First-principles data

Within PBEsol, FeSi-type PdGa is found to have a longitudinal sound velocity vl (polycrystalline) of 4.880 km/s, a polycrystalline transverse sound velocity of 2.483 km/s and an elastic-constant Debye temperature TD of 339.6 K.
C3 Si1 in P31m, no. 157 was studied in r2SCAN, where its longitudinal sound velocity vl (polycrystalline) equals 14.18 km/s, its polycrystalline transverse sound velocity equals 9.172 km/s and its elastic-constant Debye temperature TD equals 1497 K.
Al7 As2 In1 N5 P1 in Pm, no. 6 was studied in MACE-MPA-0 (machine-learned potential), where its longitudinal sound velocity vl (polycrystalline) equals 6.931 km/s, its polycrystalline transverse sound velocity equals 3.448 km/s and its elastic-constant Debye temperature TD equals 467.5 K.
Within PET-OMAD-S (machine-learned potential), rock-salt NaBr in Fm-3m is found to have a longitudinal sound velocity vl (polycrystalline) of 3.369 km/s, a polycrystalline transverse sound velocity of 1.940 km/s and an elastic-constant Debye temperature TD of 216.2 K. As measured, it has a longitudinal speed of sound of 3.33 km/s (298 K), a transverse speed of sound of 1.885 km/s (298 K) and a Debye temperature of 225 K (rocksalt, calorimetric, low-temperature limit).
Cd1 Mg1 Se2 Te1 Zn1 in Cm, no. 8 was studied in PBEsol, where its longitudinal sound velocity vl (polycrystalline) equals 3.797 km/s, its polycrystalline transverse sound velocity equals 1.853 km/s and its elastic-constant Debye temperature TD equals 205.4 K.
Within SevenNet-l3i5 (machine-learned potential), Al2 Ca1 Mg1 in Fm-3m, no. 225 is found to have a longitudinal sound velocity vl (polycrystalline) of 5.567 km/s, a polycrystalline transverse sound velocity of 2.885 km/s and an elastic-constant Debye temperature TD of 345.5 K.
ordered Ta0.5Nb0.5 in Fd-3m, no. 227 was studied in PET-OMat-S (machine-learned potential), where its longitudinal sound velocity vl (polycrystalline) equals 4.035 km/s, its polycrystalline transverse sound velocity equals 1.293 km/s and its elastic-constant Debye temperature TD equals 166.3 K. Experiment gives Ta0.5Nb0.5 (alloy, Im-3m) a Debye temperature of 261 K.
Within PBEsol, ordered In0.75Al0.25Bi in P-43m, no. 215 is found to have a longitudinal sound velocity vl (polycrystalline) of 2.875 km/s, a polycrystalline transverse sound velocity of 1.462 km/s and an elastic-constant Debye temperature TD of 147.2 K.
Nb2FeMn in Fm-3m was studied in HSE06 (remark: doubtful), where its longitudinal sound velocity vl (polycrystalline) equals 5.099 km/s, its polycrystalline transverse sound velocity equals 2.723 km/s and its elastic-constant Debye temperature TD equals 356.8 K.
NbAlCo4 in F-43m was studied in HSE06 (remark: doubtful), where its longitudinal sound velocity vl (polycrystalline) equals 5.179 km/s, its polycrystalline transverse sound velocity equals 2.804 km/s and its elastic-constant Debye temperature TD equals 392.6 K.
Within PBEsol, C1 N2 Nb2 Ta1 in Amm2, no. 38 is found to have a longitudinal sound velocity vl (polycrystalline) of 7.609 km/s, a polycrystalline transverse sound velocity of 4.453 km/s and an elastic-constant Debye temperature TD of 664.5 K.
Within PBEsol, Al1 La5 in Cmmm, no. 65 is found to have a longitudinal sound velocity vl (polycrystalline) of 2.859 km/s, a polycrystalline transverse sound velocity of 1.685 km/s and an elastic-constant Debye temperature TD of 178.2 K.
Mo5 Ni2 V1 in P-4m2, no. 115 was studied in PBEsol, where its longitudinal sound velocity vl (polycrystalline) equals 6.491 km/s, its polycrystalline transverse sound velocity equals 3.402 km/s and its elastic-constant Debye temperature TD equals 472.3 K.
Al3 As1 Ga4 N5 P1 in Cm, no. 8 was studied in PET-MAD-S 1.6 (machine-learned potential), where its longitudinal sound velocity vl (polycrystalline) equals 7.212 km/s, its polycrystalline transverse sound velocity equals 4.131 km/s and its elastic-constant Debye temperature TD equals 575.4 K.
Within PET-OMAD-S (machine-learned potential), ordered Al0.5In0.5P in Cm, no. 8 is found to have a longitudinal sound velocity vl (polycrystalline) of 5.668 km/s, a polycrystalline transverse sound velocity of 3.034 km/s and an elastic-constant Debye temperature TD of 355.8 K.
Within PBEsol, Ca4 S7 Se1 Sn2 in Pm, no. 6 is found to have a longitudinal sound velocity vl (polycrystalline) of 5.197 km/s, a polycrystalline transverse sound velocity of 2.905 km/s and an elastic-constant Debye temperature TD of 340.6 K.